Calculated properties

- AuBO2 (P21/c): DFT (r2SCAN) formation energy -1.49 eV per atom
- VNi₅Si₃ (Pnma): DFT (r2SCAN) density 6.87 g/cm³, energy above competing phases 65 meV/atom, cohesive energy 5.15 eV/atom, states at Fermi level 0.48 per eV per atom
- In (R3̄m), no spin: DFT (r2SCAN) volume 26.6 Å³ per atom; vs expt.: In (I4/mmm): volume = 26.02 Å³/atom (diffraction)
- NiBTe₃ (I4/mmm): r²SCAN+rVV10 formation energy 0.22 eV per atom
- La₂PdAgBi₄ (P4/nmm): r²SCAN+rVV10 magnetic moment 0.00 μB per atom
- SiTe2Se2 (P1): r²SCAN+rVV10 volume 30.1 Å³ per atom
- Tl₆Se₂S (P31m), (101̄0) surface plane: r²SCAN+rVV10 surface energy 0.40 J/m²
- NdHfAl2 (Cmcm): DFT (r2SCAN) (remark: 4f moments left out; the magnetic order is undecided) largest atomic moment 0.40 μB, magnetisation 0.00 T, size of the spin polarisation at Fermi level 0.00 %, lead of parallel spins over the best other order -3 meV per magnetic atom
- Nb₃SbS₆ (P6̄m2): r²SCAN+rVV10 formation energy -1.12 eV per atom
- HfNbFe₃Al (R3m): DFT (PBEsol) bulk modulus 192 GPa
- GaP: DFT (r2SCAN) volume 20.3 Å³ per atom; vs expt.: volume = 20.24 Å³/atom (diffraction)
- Y₂RuO₅ (Pnma): DFT (r2SCAN) calculated least direct gap 0.77 eV